{"formula": "Sn4ZnMn3La2", "sg": "P-4m2, #115", "xc": "SevenNet-l3i5 (machine-learned potential)", "remark": "not the ground state; without LO-TO splitting", "maximum zone-center phonon frequency (no LO-TO splitting) [cm^-1]": 185}
{"formula": "SrMgS2O8", "sg": "R-3", "xc": "WC", "me* [m_0]": 0.49}
{"formula": "2H-InAgO2", "sg": "P63/mmc", "xc": "HSE", "density [g/cm3]": 7.124, "⟨dNN⟩ [Å]": 2.108, "a-axis length [Å]": 3.299, "lattice parameter c [Å]": 12.60, "mean distance d_avg of the 6 nearest atoms from the In site [Å]": 2.183}
{"formula": "Ba3P2O2Se6", "sg": "P-3m1", "xc": "evGW0@r2SCAN", "calculated direct band gap [eV]": 2.796}
{"formula": "AuNiCr2", "sg": "P4/mmm, #123", "case": "uniaxially strained by +1.2% along [110]", "xc": "PET-OMat-S (machine-learned potential)", "ΔE vs. the undeformed cell [meV atom⁻¹]": 1.824, "uniaxial normal stress (compression negative) [GPa]": 3.635}
{"formula": "Sn2Pb2SeTe3", "sg": "Cmmm", "xc": "PET-OMAD-S (machine-learned potential)", "bulk modulus K [GPa]": 40}
{"formula": "C4H9NO4Se", "sg": "Pc, #7", "case": "1.5 GPa", "xc": "r2SCAN+D3(BJ)-ATM", "remark": "doubtful", "me* [m_0]": 2.12}
{"formula": "VGaSe4", "sg": "P21212, #18", "xc": "PET-OMat-S (machine-learned potential)", "total energy with respect to the Pnc2-ordered phase [meV atom⁻¹]": 2.865}
{"formula": "Ni5Cr3", "sg": "Cmmm, #65", "xc": "PET-OMat-S (machine-learned potential)", "mean atomic volume [Å^3/atom]": 11.2}
{"formula": "Nb3Si4C7", "sg": "R3m, #160", "xc": "SevenNet-0 (machine-learned potential)", "second-order elastic constant C44 [GPa]": 46.38, "ν (Hill average)": 0.346, "aggregate compressional wave velocity VP [km s⁻¹]": 7.981, "isotropic aggregate VS [km s⁻¹]": 3.875, "Debye temperature from elastic wave velocities [K]": 565.4}
{"formula": "Al2GaAs3", "sg": "P3m1, #156", "case": "with the lattice vectors of GaAl2P3", "xc": "GLLB-SC", "hole conductivity effective mass (directional harmonic mean) [m_0]": 0.248}
{"formula": "SnWO5", "sg": "C2", "case": "+3% uniaxial strain along [010], other dimensions held", "xc": "GGA-PBEsol", "ΔE vs. the undeformed cell [meV atom⁻¹]": 5.668, "uniaxial normal stress (compression negative) [GPa]": 5.489}
{"formula": "Hf3V2C3N2", "sg": "I4/mmm", "case": "on the lattice of Hf3Nb2C3N2", "xc": "HSE", "density of electronic states g(E) within roughly 0.2 eV on either side of the Fermi level [states/eV per atom]": 0.338}
{"formula": "Rh5PtAl6", "sg": "Cmmm", "xc": "HSE12", "mean atomic volume [Å^3/atom]": 13.3}
{"formula": "Zn5S3Se2", "sg": "R3m, #160", "case": "uniaxially strained by -2.25% along [0001]", "xc": "Stillinger-Weber (force field)", "ΔE vs. the undeformed cell [meV atom⁻¹]": 3.236, "uniaxial normal stress (compression negative) [GPa]": -2.222}
{"formula": "Tl3ZnAsSe4", "sg": "P1, #1", "case": "with the lattice vectors of ZnIn3AsSe4", "xc": "HSE", "calculated direct band gap [eV]": 0.742}
{"formula": "CoCdKF6", "sg": "Imma, #74", "xc": "PBE+U", "magnetization M [μB per atom]": 0.00}
{"formula": "CdTa2", "sg": "Fmmm, #69", "xc": "GGA-PBEsol", "isotropic aggregate VS [km s⁻¹]": 2.120, "Debye temperature from elastic wave velocities [K]": 268.3}
{"formula": "C8H6O4S2W", "sg": "P-1, #2", "case": "1 GPa", "xc": "r2SCAN0", "calculated direct band gap [eV]": 3.294}
{"formula": "TaCr3Cu2S8", "sg": "R-3m, #166", "xc": "PBEsol+SOC", "remark": "not the ground state", "density of electronic states g(E) within roughly 0.4 eV on either side of the Fermi level [states/eV per atom]": 0.300, "maximum local spin moment [Bohr magnetons]": 2.867, "maximum absolute site-resolved orbital moment m_orb [Bohr magnetons]": 0.022}
{"formula": "FeScC2", "sg": "Amm2, #38", "case": "biaxially strained by +1.6% in the (001) plane", "xc": "r²SCAN", "remark": "doubtful", "orbital moment m_orb of the most strongly magnetic element [Bohr magnetons]": 0.044, "ΔE vs. the undeformed cell [meV atom⁻¹]": 4.428, "average of the two in-plane principal stresses (tension taken as positive) [GPa]": 4.164}
{"formula": "CaBaAsH", "sg": "P63mc, #186", "case": "with the lattice vectors of BaCaPH", "xc": "MACE-MPA-0 (machine-learned potential)", "bulk modulus K [GPa]": 43}
{"formula": "ZrSeS", "sg": "P-4m2, #115", "xc": "MS-B86bl", "remark": "doubtful: it includes the strain energy of another functional's geometry", "enthalpy of formation [eV atom⁻¹]": -1.44}
{"formula": "VLuNO", "sg": "P4/mmm, #123", "xc": "PBEsol+DMFT", "long-time d-shell moment in the paramagnet (maximum over sites) [Bohr magnetons]": 2.821, "largest instantaneous d-shell magnetic moment [Bohr magnetons]": 2.928}
{"formula": "Mn2Cu2TeO6", "sg": "C2/m, #12", "xc": "HSE", "remark": "not the ground state", "mean atomic volume [Å^3/atom]": 14.0}
{"formula": "FeScLa2O6", "sg": "P-6m2, #187", "xc": "MS2", "calculated Eg [eV]": 0.69}
{"formula": "Ru3Rh2Co2", "sg": "R-3m", "xc": "BEEF-vdW", "magnetization M [μB per atom]": 0.50}
{"formula": "HfZr2TaSe8", "sg": "P2/m", "xc": "LDA", "density of electronic states g(E) within roughly 0.4 eV on either side of the Fermi level [states/eV per atom]": 0.315}
{"formula": "AlRe4W", "sg": "F-43m, #216", "xc": "HSE03", "mean atomic volume [Å^3/atom]": 15.6}
{"formula": "Ni2Se3", "sg": "Cmcm, #63", "xc": "rev-vdW-DF2", "enthalpy of formation [eV atom⁻¹]": -0.21}
{"formula": "Cu4BaAs2", "sg": "R-3m, #166", "case": "biaxially strained by +0.8% in the (0001) plane", "xc": "GGA-PBEsol", "mean atomic volume [Å^3/atom]": 17.6, "expt.": "unstrained Cu4BaAs2 (R-3m): volume = 18.09 Å³/atom (diffraction)"}
{"formula": "AlCuCo", "sg": "I4mm, #107", "xc": "LAK", "density of electronic states g(E) within roughly 0.2 eV on either side of the Fermi level [states/eV per atom]": 0.439, "average vF [10⁵ m/s]": 4.350}